Calculated properties

We ran PBE+D3(BJ) on tetragonal stannous oxide (+2.4% uniaxial strain along [001]) (remark: without LO-TO splitting) and found that its highest-frequency Γ mode without LO–TO splitting is 452 cm⁻¹.
We ran GFN1-xTB (tight binding) on GaAlP2 (P3m1, no. 156) (at 4 GPa) (remark: without LO-TO splitting) and found that its highest-frequency Γ mode without LO–TO splitting is 428 cm⁻¹.
We ran DFT (PBE) on HgZnS2 (R3m, no. 160) (at 2 GPa) (remark: without LO-TO splitting) and found that its highest-frequency Γ mode without LO–TO splitting is 321 cm⁻¹.
When P2MoO8 (Pnnm, no. 58) is calculated with PET-OMat-S (machine-learned potential) (remark: without LO-TO splitting), the highest-frequency Γ mode without LO–TO splitting is 1223 cm⁻¹.
As measured, unstrained MgO (rocksalt, Fm-3m) has a highest zone-centre phonon of 396 cm⁻¹ (single crystal, 300 K, infrared spectroscopic ellipsometry). We ran DFT (PBEsol) on B4 magnesia (+3.38% shear strain between [1-100] and [11-20]) (remark: without LO-TO splitting) and found that its highest-frequency Γ mode without LO–TO splitting is 531 cm⁻¹.
We ran vdW-DF-C09 on CdHfMoO6 (P312, no. 149) (remark: without LO-TO splitting) and found that its highest-frequency Γ mode without LO–TO splitting is 742 cm⁻¹.
We ran PET-MAD-S 1.6+D3(BJ) (machine-learned potential) on Mg4SiGe (P4/mmm) (-1.5% uniaxial strain along [100]) (remark: without LO-TO splitting) and found that its highest-frequency Γ mode without LO–TO splitting is 346 cm⁻¹.
We ran DFT (PBE) on Al4PN3 (P-43m, no. 215) (remark: without LO-TO splitting) and found that its highest-frequency Γ mode without LO–TO splitting is 582 cm⁻¹.
We ran DFT (PBE) on Sc4GaN5 (I4/mmm, no. 139) (remark: without LO-TO splitting) and found that its highest-frequency Γ mode without LO–TO splitting is 674 cm⁻¹.
When Pb2TiZrO6 (Pmm2, no. 25) is calculated with MACE-MPA-0 (machine-learned potential) (remark: doubtful: it relaxed to a cell whose proportions differ from the given one's by over 8%; without LO-TO splitting), the highest-frequency Γ mode without LO–TO splitting is 739 cm⁻¹.
We ran DFT-LDA on a 2D sheet of WSeTe (+1.2% biaxial strain in its plane) (remark: without LO-TO splitting) and found that its highest-frequency Γ mode without LO–TO splitting is 284 cm⁻¹.
When a sheet of WS2 (+3% biaxial strain in its plane) is calculated with DFT-LDA (remark: without LO-TO splitting), the highest-frequency Γ mode without LO–TO splitting is 428 cm⁻¹.
When Al2InGa3N3Sb3 (P31m) is calculated with MACE-MPA-0 (machine-learned potential) (remark: without LO-TO splitting), the highest-frequency Γ mode without LO–TO splitting is 616 cm⁻¹.
In the lab, unstrained PbS (Fm-3m) shows a highest zone-centre phonon of 65.04 cm⁻¹ (300 K, zone-centre TO phonon). We ran DFT (PBE) on rock-salt lead(II) sulfide (+1.5% uniaxial strain along [001]) (remark: without LO-TO splitting) and found that its highest-frequency Γ mode without LO–TO splitting is 59 cm⁻¹.
Measurements on unstrained HfO2 (P21/c) find a highest zone-centre phonon of 773 cm⁻¹ (Raman scattering). We ran DFT-LDA on hafnia (HfO2) (P4_2/mnm, no. 136) (on the lattice of TiO2) (remark: without LO-TO splitting) and found that its highest-frequency Γ mode without LO–TO splitting is 1053 cm⁻¹.
We ran DFT (PBE) on ZrCo3B2 (P6/mmm) (remark: without LO-TO splitting) and found that its highest-frequency Γ mode without LO–TO splitting is 661 cm⁻¹.